As measured, CuSe (P63/mmc) has a formation enthalpy of -39.6 kJ/mol (at 298 K, by calorimetry). According to r2SCAN+rVV10, CuSe in P4/nmm (no spin) has a ΔH_f of -0.1 eV atom⁻¹.

At the r2SCAN level, GaTi2SiN5 in No. 2 shows a ΔH_f of -1.3 eV atom⁻¹.